Computed values

crystal, space group, case, functional, remark, result, expt.
L12 Fe3Pt, -, -, revPBE, -, density of states within about 0.2 eV of the Fermi energy 1.046 states/eV per atom; Fermi-surface average of v_F 3.267 10⁵ m/s; spin polarisation of the electronic states near the Fermi level -59.30 %; largest atomic spin magnetic moment 2.720 μB, ordered moment 2.7 μB (for Fe)
zinc-blende GeC, -, "aluminum replacing germanium (Al_{Ge}), 1 out of 16", PET-OMat-S (machine-learned potential), -, substitution energy -0.20 eV, -
SbI3Cl2F6, P-1, -, SevenNet-0+D3(BJ) (machine-learned potential), -, B_0 9 GPa, -
orthorhombic ordered Zr0.5Ti0.5Ge (010), #38, thickness t = 5.8 Å, DFT (LDA), -, density of states within about 0.2 eV of the Fermi energy 0.756 states/eV per atom, -
naquite (FeSi), -, "(001) surface, thickness t = 8.8 Å", DFT-PBE, doubtful, calculated band gap 0.00 eV, "bulk FeSi (B20, P213): band gap 0.06 eV (approximate value)"
GeS2, Fdd2, -, DFT-PBEsol, doubtful: it includes the strain energy of another functional's geometry, ΔE_f -0.34 eV/atom, "GeS2 (P21/c): formation enthalpy -125 kJ/mol (at 298 K, by fluorine bomb calorimetry)"
Mo2S3Se, P3m1, "P substituting for S (site 1 of 3), 16.7% P", PBE+D3(BJ), doubtful, total spin moment m_s of the cell 0.160 μB; largest atomic spin magnetic moment 0.101 μB, -
Sb2S3, Pnma, "sheet, 2 layers", DFT-r2SCAN, -, ionization energy 5.51 eV, -
tetragonal NbP (110), #109, thickness t = 7.0 Å, DFT (LDA), -, average nearest-neighbor distance ⟨d_NN⟩ 2.436 Å; film thickness (nucleus to nucleus) 5.910 Å; separation of the closest pair of atoms 2.366 Å, -
orthorhombic Al2NP, #31, -, MACE-MPA-0 (machine-learned potential), -, B_0 115 GPa, -
rhombohedral Sb2SeTe2, #160, "atomically thin sheet, layer count 1", PBE+D3(BJ), doubtful, electron affinity (EA) 4.56 eV, -
hexagonal RhCo, #194, -, MACE-MPA-0 (machine-learned potential), -, volume 12.9 Å^3/atom, -
trigonal Mn2NiO3, #164, -, DFT-PBEsol, -, magnetic moment 1.74 μB/atom, -
monoclinic Hf2TiNbN4, #10, "bismuth replacing hafnium (Bi_{Hf}) (site 2 of 2), 1 out of 8", PET-OMat-S (machine-learned potential), -, substitution energy 7.97 eV, -
orthorhombic ordered Hf0.5Zr0.25Ti0.25NBr, #42, -, PBE+D3(BJ), doubtful, m_e* 0.50 m₀, -
orthorhombic TiVO4 (010), #65, thickness t = 13.0 Å, DFT-PBEsol, -, surface energy σ 0.40 J m⁻², -
tetragonal HfSi5N8, #82, "neutral nitrogen-site vacancy (V_{N}) (next to 3 Si), 28-atom simulation cell", DFT-PBEsol, -, total spin moment m_s of the cell 1 μB; largest atomic spin magnetic moment 0.173 μB, -
Ge3Si, Cm, "Ga substituting for Ge (site 6 of 9), 5.56% Ga", DFT-r2SCAN, -, calculated largest eigenvalue gap in the neighborhood of the Fermi level 0.390 eV; calculated energy of the lowest unoccupied state relative to the highest occupied state 0.000 eV, -
orthorhombic CrOCl, #59, -, r2SCAN+rVV10, -, a 3.183 Å; b-axis length 3.850 Å; unit cell dimension c 7.702 Å; D_calc 3.641 g/cc; average nearest-neighbor distance ⟨d_NN⟩ 2.088 Å; mean interlayer distance 7.702 Å, "a = 3.179 Å (on the paper's own axes), density 3.5 g/cm³"
tetragonal ordered InTe0.5Se0.5, #123, -, PET-MAD-S 1.6 (machine-learned potential), -, volume 27.7 Å^3/atom, -
orthorhombic InGa2P3 (010), #44, thickness t = 11.8 Å, DFT-PBEsol, -, ionization energy 5.28 eV, -
orthorhombic TiTaSi4 (110), #22, thickness t = 6.2 Å, PET-OMAD-S (machine-learned potential), -, surface energy σ 2.62 J m⁻², -
In3GaAs2Sb2, R3m, "neutral As-on-In antisite (next to 3 As and 1 Sb), 32-atom cell, from the pure elements", MACE-MPA-0 (machine-learned potential), -, ΔE_f 1.27 eV, -
tetragonal LiFeAs (100), #129, thickness t = 3.8 Å, revPBE, -, magnetic moment 0.77 μB/atom, -
monoclinic SnSSe, #5, "arsenic replacing selenium (As_{Se}) (site 2 of 2), 1 out of 8", DFT-PBE, -, substitution energy 1.61 eV, -
A15 Cr3Si, -, "niobium replacing chromium (Nb_{Cr}), doped with 16.7% niobium", DFT-PBEsol, -, a 4.581 Å; average distance from the dopant site to its 14 nearest neighbors 2.676 Å; ΔV_atom/V_atom 8.003 %, -
cubic ordered Al0.75In0.25N, #215, "neutral indium-site vacancy (V_{In}), 32-atom simulation cell", DFT-PBEsol, -, average outward breathing displacement of the defect's nearest neighbours 0.032 Å; max. displacement of host atoms 0.041 Å, -
monoclinic ordered In0.4Ga0.4Al0.2P, #8, "neutral phosphorus-site vacancy (V_{P}) (next to 1 Al and 3 In), 30-atom simulation cell", DFT-PBE, "doubtful: the moment doesn't fit the electron count, so bands are partly filled on this k-mesh", calculated energy of the lowest unoccupied state relative to the highest occupied state 0.000 eV, -
monoclinic SnPtS4, #10, "atomically thin sheet, layer count 1", optB86b-vdW, doubtful: it includes the strain energy of another functional's geometry, ΔE_f -0.47 eV/atom, -
MgCdHgZnTe4, I-4, "neutral Cd vacancy, 32-atom cell", PW91, -, calculated largest eigenvalue gap in the neighborhood of the Fermi level 0.907 eV; calculated energy of the lowest unoccupied state relative to the highest occupied state 0.000 eV, -
orthorhombic ordered Hf0.25Zr0.5Ti0.25O2, #65, "nitrogen replacing oxygen (N_{O}) (next to 1 Hf and 2 Zr), 1 out of 16", DFT-r2SCAN, -, a 6.809 Å; b-axis length 6.788 Å; unit cell dimension c 6.363 Å; average distance from the dopant site to its 3 nearest neighbors 2.132 Å; ΔV_atom/V_atom 0.921 %, -
CaIn2, P63/mmc, "Sr substituting for Ca, 1 in 12", PET-OMAD-S (machine-learned potential), -, substitution energy 0.00 eV, -